Computed values

We ran r2SCAN on ReNi9Ga2 in P4/mmm (remark: the magnetic order is undecided) and found that its net magnetization is 0.06 Bohr magnetons per atom.

We ran r2SCAN on CoMnS2 in Pmn21 and found that its net magnetization is 0.00 Bohr magnetons per atom.

When Fe2MnGe (hexagonal DO19, P63/mmc) is measured, the saturation moment per atom is 1.255 μB (5 K, vibrating sample magnetometry). We ran PBE on Fe2MnGe in Fm-3m and found that its net magnetization is 0.00 Bohr magnetons per atom.

When KZnAs in P63/mmc is calculated with HSEsol, the net magnetization is 0.00 Bohr magnetons per atom.

We ran r2SCAN on LiLuS2 in R-3m and found that its net magnetization is 0.00 Bohr magnetons per atom.

We ran r2SCAN on CaBiO2Br in I4mm and found that its net magnetization is 0.00 Bohr magnetons per atom.

We ran r2SCAN on MgMnS2 in R-3m and found that its net magnetization is 0.00 Bohr magnetons per atom.

When Ba2CeMoO6 in I4/m is calculated with r²SCAN+U, the net magnetization is 0.00 Bohr magnetons per atom.

When NaCa2Ta3O10 in I-4m2 is calculated with r²SCAN+rVV10, the net magnetization is 0.00 Bohr magnetons per atom.

When WRe2Al in Fm-3m is calculated with r2SCAN, the net magnetization is 0.00 Bohr magnetons per atom.

When KTl2FeF6 in C2/m is calculated with r²SCAN+U (remark: the magnetic order is undecided), the net magnetization is 0.00 Bohr magnetons per atom.

When SrMnSi2O6 in I4/m is calculated with r²SCAN+U, the net magnetization is 0.00 Bohr magnetons per atom.

When TlAsTeO6 in Imma is calculated with r2SCAN, the net magnetization is 0.00 Bohr magnetons per atom.

When ReTc2O6 in P21 is calculated with r2SCAN, the net magnetization is 0.10 Bohr magnetons per atom.

When Ag5Pb2O6 in C2/m is calculated with r2SCAN, the net magnetization is 0.08 Bohr magnetons per atom.

We ran r2SCAN on SrCaSn in P-62m and found that its net magnetization is 0.00 Bohr magnetons per atom.